| crystal | space group | theory | remark | result | experimental value |
|---|---|---|---|---|---|
| cubic intermetallic Ti₆ZnSn | Pm3̄ | PBEsol | - | Poisson's ratio (Hill) 0.276; polycrystalline longitudinal elastic wave velocity vl 5.904 km/s; polycrystalline transverse sound velocity 3.283 km/s; elastic-constant Debye temperature TD 428.0 K | - |
| cubic titanium chromium nitride (TiCr₃N₄) | Pm3̄m | BEEF-vdW | not the ground state | Poisson's ratio (Hill) 0.216; polycrystalline longitudinal elastic wave velocity vl 8.767 km/s; polycrystalline transverse sound velocity 5.275 km/s; elastic-constant Debye temperature TD 828.4 K | - |
| orthorhombic intermetallic LaLuNiCu | Amm2 | PBEsol | - | Poisson's ratio (Hill) 0.350; polycrystalline longitudinal elastic wave velocity vl 3.364 km/s; polycrystalline transverse sound velocity 1.616 km/s; elastic-constant Debye temperature TD 197.2 K | - |
| cubic titanium aluminum carbide (Ti₃AlC) | Pm3̄m | PET-OMAD-S (machine-learned potential) | - | Poisson's ratio (Hill) 0.244; polycrystalline longitudinal elastic wave velocity vl 7.965 km/s; polycrystalline transverse sound velocity 4.636 km/s; elastic-constant Debye temperature TD 632.5 K | Poisson's ratio = 0.25 (powder) |
| orthorhombic strontium lead titanium oxide (SrPbTi₂O₆) | Pmm2 | PBEsol | - | Poisson's ratio (Hill) 0.255 | - |
| orthorhombic intermetallic AlCoCuNi | Pmmm | r2SCAN | - | Poisson's ratio (Hill) 0.310; polycrystalline longitudinal elastic wave velocity vl 5.906 km/s; polycrystalline transverse sound velocity 3.098 km/s; elastic-constant Debye temperature TD 459.9 K | - |
| WNi2 | Immm | PBEsol | - | Poisson's ratio (Hill) 0.318; polycrystalline longitudinal elastic wave velocity vl 5.585 km/s; polycrystalline transverse sound velocity 2.882 km/s; elastic-constant Debye temperature TD 419.6 K | - |
| ZrPd3B | Pm-3m | GAM | - | Poisson's ratio (Hill) 0.378; polycrystalline longitudinal elastic wave velocity vl 4.952 km/s; polycrystalline transverse sound velocity 2.194 km/s; elastic-constant Debye temperature TD 297.6 K | - |
| pyrite-type SiN₂ | - | PBEsol | - | Poisson's ratio (Hill) 0.116; polycrystalline longitudinal elastic wave velocity vl 13.77 km/s; polycrystalline transverse sound velocity 9.074 km/s; elastic-constant Debye temperature TD 1524 K | - |
| MgCdAl4O8 | F-43m | PBEsol | - | Poisson's ratio (Hill) 0.312; polycrystalline longitudinal elastic wave velocity vl 8.190 km/s; polycrystalline transverse sound velocity 4.278 km/s; elastic-constant Debye temperature TD 660.4 K | - |
| orthorhombic intermetallic RuRh₃ | Pmmm | PBEsol | - | Poisson's ratio (Hill) 0.242; polycrystalline longitudinal elastic wave velocity vl 6.689 km/s; polycrystalline transverse sound velocity 3.902 km/s; elastic-constant Debye temperature TD 541.8 K | Rh0.75Ru0.25 (alloy, Fm-3m): Debye temperature = 396.9 K (calorimetric, from 1.4 to 4.2 K data, low-temperature specific heat) |
| Tl2Li3I5 | C2/m | LDA | - | Poisson's ratio (Hill) 0.314; polycrystalline longitudinal elastic wave velocity vl 2.660 km/s; polycrystalline transverse sound velocity 1.386 km/s; elastic-constant Debye temperature TD 147.9 K | - |
| cubic intermetallic VPtGa | F4̄3m | PBEsol | - | Poisson's ratio (Hill) 0.349; polycrystalline longitudinal elastic wave velocity vl 4.898 km/s; polycrystalline transverse sound velocity 2.360 km/s; elastic-constant Debye temperature TD 310.7 K | - |
| cubic intermetallic ScTaAl₄ | F4̄3m | HSE06 | - | Poisson's ratio (Hill) 0.179; polycrystalline longitudinal elastic wave velocity vl 6.868 km/s; polycrystalline transverse sound velocity 4.294 km/s; elastic-constant Debye temperature TD 552.5 K | - |
| cubic intermetallic ScAu₅ | F4̄3m | PBEsol | - | Poisson's ratio (Hill) 0.380; polycrystalline longitudinal elastic wave velocity vl 3.606 km/s; polycrystalline transverse sound velocity 1.586 km/s; elastic-constant Debye temperature TD 202.2 K | - |
| cubic hafnium zirconium nitride (HfZr₃N₄) | Pm3̄m | SOGGA | - | Poisson's ratio (Hill) 0.250; polycrystalline longitudinal elastic wave velocity vl 7.450 km/s; polycrystalline transverse sound velocity 4.301 km/s; elastic-constant Debye temperature TD 627.9 K | - |
| YAu5 | F-43m | PBEsol | - | Poisson's ratio (Hill) 0.382; polycrystalline longitudinal elastic wave velocity vl 3.519 km/s; polycrystalline transverse sound velocity 1.537 km/s; elastic-constant Debye temperature TD 194.0 K | - |
| Re6AlGe | Pm-3 | HSE06 | - | Poisson's ratio (Hill) 0.359; polycrystalline longitudinal elastic wave velocity vl 5.140 km/s; polycrystalline transverse sound velocity 2.413 km/s; elastic-constant Debye temperature TD 332.0 K | - |
| monoclinic intermetallic HfAg₂In | P2/m | r2SCAN | doubtful | Poisson's ratio (Hill) 0.387; polycrystalline longitudinal elastic wave velocity vl 3.511 km/s; polycrystalline transverse sound velocity 1.509 km/s; elastic-constant Debye temperature TD 187.1 K | - |
| Nb6RhAu | Pm-3 | HSE06 | - | Poisson's ratio (Hill) 0.316; polycrystalline longitudinal elastic wave velocity vl 5.662 km/s; polycrystalline transverse sound velocity 2.939 km/s; elastic-constant Debye temperature TD 379.6 K | - |
| cubic intermetallic TiRu₆Rh | Fm3̄m | PBEsol | - | Poisson's ratio (Hill) 0.278; polycrystalline longitudinal elastic wave velocity vl 6.672 km/s; polycrystalline transverse sound velocity 3.698 km/s; elastic-constant Debye temperature TD 514.4 K | - |
| cubic intermetallic YAgZn₂ | Fm3̄m | PBEsol | - | Poisson's ratio (Hill) 0.338; polycrystalline longitudinal elastic wave velocity vl 4.114 km/s; polycrystalline transverse sound velocity 2.034 km/s; elastic-constant Debye temperature TD 260.6 K | - |
| cubic intermetallic V₆RhGa | Pm3̄ | HISS | - | Poisson's ratio (Hill) 0.351; polycrystalline longitudinal elastic wave velocity vl 6.572 km/s; polycrystalline transverse sound velocity 3.149 km/s; elastic-constant Debye temperature TD 448.0 K | - |
| cubic intermetallic IrRu₇ | Fm3̄m | PBEsol | - | Poisson's ratio (Hill) 0.239; polycrystalline longitudinal elastic wave velocity vl 6.813 km/s; polycrystalline transverse sound velocity 3.990 km/s; elastic-constant Debye temperature TD 553.9 K | - |